Calculated properties

HSE06 hybrid DFT run on rhombohedral TaRhCuNi₃ (space group No. 160) finished: calculated band gap = 0.00 eV
DFT (PBEsol) run on orthorhombic Mg₂SiGeO₆ (space group No. 38), 2/2 superlattice finished: electron effective mass = 0.38 m_e
r²SCAN+SOC run on La4Zn2Al (space group R-3m) finished: density of states within about 0.4 eV of the Fermi level = 1.008 states/eV per atom
PET-OMAD-S (machine-learned potential) run on CaCuSb (space group F-43m) finished: volume = 22.2 Å³/atom [experimental value: CaCuSb (P63/mmc): volume = 23.29 Å³/atom (diffraction)]
WC run on tetragonal IrCd₂Sn₂ (space group No. 125), 2/2 superlattice finished: density of states within about 0.4 eV of the Fermi level = 0.513 states/eV per atom
HSE06 hybrid DFT run on trigonal NaCuMnTe₂ (space group No. 156) finished: formation energy = -0.69 eV/atom
DFT (PBEsol) run on tetragonal WRh₂Ni (space group No. 139) finished: formation energy = -0.21 eV/atom
r2SCAN meta-GGA run on Rb2SrCaAsP (space group Pmm2), 1 + 1 superlattice finished: electron effective mass = 0.27 m_e
DFT (PBEsol) run on monoclinic CuInSeS (space group No. 6), 2/2 superlattice finished: volume = 22.4 Å³/atom
OFR2 run on trigonal Co₂PdNi₃ (space group No. 156) (remark: doubtful: it includes the strain energy of another functional's geometry) finished: formation energy = 0.08 eV/atom
r2SCAN meta-GGA run on MnCoSi (space group P63/mmc) finished: magnetic moment = 1.34 μB/atom
DFT (PBEsol) run on MoWPt4 (space group Pmmn), 2 + 2 superlattice finished: formation energy = -0.38 eV/atom
DFT (PBEsol) run on monoclinic Mg₂TiNb₂In (space group No. 8), 2/2 superlattice finished: mean distance from Mg to its 12 nearest neighbours = 3.031 Å, mean distance from Nb to its 12 nearest neighbours = 2.979 Å
r2SCAN meta-GGA run on OsRuAl4 (space group Pmc21), 1 + 1 superlattice finished: density of states within about 0.4 eV of the Fermi level = 0.362 states/eV per atom
OFR2 run on cubic ordered Nb₃Te₀.₅S₀.₅ (space group No. 200), 1/1 superlattice finished: density of states within about 0.4 eV of the Fermi level = 0.564 states/eV per atom
HSE06 hybrid DFT run on hexagonal BaAgSb (space group No. 194) finished: calculated band gap = 0.55 eV
PET-MAD-S 1.6 (machine-learned potential) run on orthorhombic IrIn₄ (space group No. 69) finished: shear modulus (Hill average) = 15.08 GPa, Young's modulus (Hill average) = 42.39 GPa, highest zone-centre vibration of the computed cell = 185.4 cm⁻¹, Poisson's ratio (Hill average) = 0.405, longitudinal speed of sound in a polycrystal = 3.253 km/s, transverse speed of sound in a polycrystal = 1.299 km/s
HSE06+D3(BJ) run on monoclinic HfZrTi₂Se₂Te₆ (space group No. 6), 2/2 superlattice finished: density of states within about 0.4 eV of the Fermi level = 0.216 states/eV per atom
HSE06 hybrid DFT run on rutile NbO2 (space group P42/mnm) finished: density of states within about 0.4 eV of the Fermi level = 0.278 states/eV per atom
HSE12 run on orthorhombic Ta₂Mo₂CoIrRh₂ (space group No. 47), 1/1 superlattice finished: density of states within about 0.4 eV of the Fermi level = 0.522 states/eV per atom
PBEsol+DMFT run on tetragonal MoCo₂Ga (space group No. 139) finished: largest lasting moment of a d shell in the paramagnet = 0.270 μB, largest instantaneous moment of a d shell = 1.750 μB, mass enhancement of the quasiparticles = 1.462
r2SCAN meta-GGA run on cubic NbNi₂ (space group No. 227) finished: volume = 12.7 Å³/atom
rVV10 run on α-platinum(IV) oxide (space group No. 164) finished: hole mass (harmonic mean over directions) = 2.277 m_e
RPA@r²SCAN run on tetragonal CrNi₃ (space group No. 123) finished: formation energy = 0.05 eV/atom